First-principles data

bcc elemental lithium
functional: GGA-PBE
density of states within about 0.2 eV of the Fermi energy: 0.481 states/eV per atom
mean carrier speed at the Fermi energy: 8.348 10⁵ m/s
direction-averaged Drude plasma frequency: 6.720 eV
mean ρ_0 × λ over crystal directions: 9.385 10⁻¹⁶ Ω m²
experiment: plasma energy 6.4 eV (by fitting optical data)

GaAlP2 in P-4m2, -1.5% uniaxial strain along [100]
functional: rev-vdW-DF2
energy relative to the unstrained structure: 1.744 meV per atom
uniaxial stress σ (positive in tension): -1.965 GPa

HfTiNbN3 in Imm2, +1.5% shear strain between [010] and [100]
functional: GGA-PBE
density of states within about 0.2 eV of the Fermi energy: 0.360 states/eV per atom

HgCd4S3Se2 in R3m
functional: HSE06 hybrid DFT
theoretical E_g: 1.09 eV

PtCuAl in P3m1
functional: PET-OMat-S (machine-learned potential)
volume: 14.3 Å³/atom

NiSi in P213, on the lattice of IrSi
functional: GGA-PBEsol
theoretical E_g: 0.00 eV
experiment: unstrained NiSi (Pnma): band gap 0 eV (metallic, no gap)

AlCu in R-3m, +1% biaxial strain in the (10-10) plane, other dimensions held
functional: r2SCAN meta-GGA
remark: doubtful
mean carrier speed at the Fermi energy: 7.999 10⁵ m/s

FeS in P-62c
functional: r2SCAN+rVV10
density of states within about 0.4 eV of the Fermi energy: 0.647 states/eV per atom
spin polarisation near the Fermi level: -16.18 %
highest spin moment of any atom: 2.007 μ_B
experiment: FeS (NiAs type, P63/mmc): ordered moment 4 μB (for Fe)

RbCuO in I4/mmm, started as I4/m
functional: GGA-PBEsol
theoretical E_g: 1.15 eV

Li6ZnO4 in P4_2/nmc, +1% biaxial strain in the (001) plane
functional: GGA-PBE
volume: 9.3 Å³/atom

Mg4TeSe3 in P-43m
functional: r2SCAN meta-GGA
m_e*: 0.26 mₑ

W3MoSe6Te2 in Pmm2, +2% uniaxial strain along [001], other dimensions held
functional: GGA-PBEsol
remark: doubtful: the k-points may have missed a band edge, or a crossing of bands
m_e*: 0.63 mₑ

Hf2Ti2NbN5 in Cm, +1% uniaxial strain along [001]
functional: GGA-PBEsol
density of states within about 0.2 eV of the Fermi energy: 0.315 states/eV per atom
energy relative to the unstrained structure: 1.607 meV per atom
uniaxial stress σ (positive in tension): 4.845 GPa

TiMoAl2 in Pmmm
functional: GGA-PBEsol
lowest zone-center optical phonon frequency (negative if imaginary): 36.48 cm⁻¹

alpha-dibismuth triselenide
functional: DFT-LDA
remark: without LO-TO splitting
ω_max(Γ): 180 cm⁻¹
experiment: highest zone-centre phonon 174.5 cm⁻¹ (single crystal, Raman scattering)

β-niobium subnitride, -2.4% biaxial strain in the (0001) plane
functional: DFT-LDA
energy relative to the unstrained structure: 23.24 meV per atom
direction-averaged in-plane stress σ_ip (positive for tension): -12.23 GPa

hexagonal gallium mononitride
functional: PBE0@PBE
theoretical E_g: 3.86 eV
experiment: band gap 3.4 eV (wurtzite, at Γ)

Ga2BAs3 in P3m1, -1% biaxial strain in the (0001) plane
functional: GGA-PBEsol
volume: 19.3 Å³/atom

TiVC2 in R-3m, on the lattice of TiTaC2
functional: GGA-PBEsol
density of states within about 0.2 eV of the Fermi energy: 0.480 states/eV per atom
mean carrier speed at the Fermi energy: 3.688 10⁵ m/s
direction-averaged Drude plasma frequency: 4.307 eV
ħω_p,ab: 4.224 eV
ω_p ∥ c: 4.468 eV
mean ρ_0 × λ over crystal directions: 11.25 10⁻¹⁶ Ω m²

W3MoO12 in Cm, at 7.5 GPa
functional: r2SCAN meta-GGA
remark: doubtful: the cells may differ in a second way, such as a distortion that only some of them made, so their differences needn't come from the stated change
a-axis lattice constant: 10.64 Å
b-axis lattice constant: 10.65 Å
cell parameter along the c axis: 3.808 Å
⟨d_NN⟩: 1.784 Å
minimum first-shell coordination distance d_min of O: 1.730 Å
longest O bond length in the first coordination shell: 1.977 Å

ReMoS2Te2 in P3m1, +2% biaxial strain in the (0001) plane
functional: r2SCAN meta-GGA
density of states within about 0.2 eV of the Fermi energy: 0.483 states/eV per atom

Cd2As3I in C2/c, +1.5% biaxial strain in the (001) plane
functional: r2SCAN+D3(BJ)-ATM
theoretical E_g (direct): 1.448 eV

NbTa in P4/mmm, on the lattice of ZrTa
functional: TPSS
density of states within about 0.2 eV of the Fermi energy: 1.400 states/eV per atom
mean carrier speed at the Fermi energy: 4.573 10⁵ m/s

In2AlGaS6 in P1
functional: r2SCAN meta-GGA
a-axis lattice constant: 6.760 Å
b-axis lattice constant: 6.760 Å
cell parameter along the c axis: 7.257 Å
mass per unit volume: 3.509 g/cm^3
⟨d_NN⟩: 2.276 Å
minimum first-shell coordination distance d_min of Ga: 2.198 Å

WMo in Cmmm
functional: SevenNet-0 (machine-learned potential)
volume: 16.1 Å³/atom

Cd4ZnSeS4 in Cm, +2.4% uniaxial strain along [010]
functional: GGA-PBEsol
longest Se bond length in the first coordination shell: 2.617 Å
mean transverse normal strain: -0.841 %

Co5Ag6Au in P3m1
functional: GGA-PBE
magnetic moment per atom: 0.74 Bohr magnetons per atom

SrCaZr2O6 in Cmmm, on the lattice of BaCaZr2O6
functional: GGA-PBE
directionally averaged hole effective mass (harmonic mean): 1.326 mₑ

BaSrHfSnO6 in F-43m
functional: GGA-PBE
theoretical E_g: 4.12 eV

SnGe2Si3N8 in Pm, at 10 GPa
functional: r2SCAN meta-GGA
longest Si bond length in the first coordination shell: 1.780 Å
volumetric change: -5.661 %

scheelite hafnium germanate
functional: HSE06@PBE
theoretical E_g: 5.98 eV

TaNbCN in P-6m2, +2% biaxial strain in the (0001) plane
functional: GGA-PBEsol
relative change in the (0001) interplanar spacing: -0.596 %